Computed values

| compound | space group | functional | mean atomic volume [Å³/atom] | observed |
|---|---|---|---|---|
| Lu2RuO6 | P212121 | r2SCAN | 12 | - |
| Co2N | Cmmm | PBEsol | 9 | Co2N (Pnnm): volume 9.52 Å³/atom (diffraction) |
| CrTiF8 | P-1 | r²SCAN+U | 14 | - |
| HfNb5C4 | C2/m | r2SCAN | 13 | - |
| Y2MoN3 | Cmcm | r2SCAN | 13 | - |
| ZrMo2O5 | C2/c | r2SCAN | 12 | - |
| CaAgSe2 | Cm | r2SCAN | 26 | - |
| Zn3ZrO5 | P63/mmc | r2SCAN | 12 | - |
| ZnGa2SnN4 | Pna21 | r2SCAN | 12 | - |
| TiRuO4 | P-421m | r²SCAN+U | 11 | - |
| MgSO3·5H2O | P1 | r²SCANh | 8 | - |
| ZnZrO3 | R-3 | r2SCAN | 12 | - |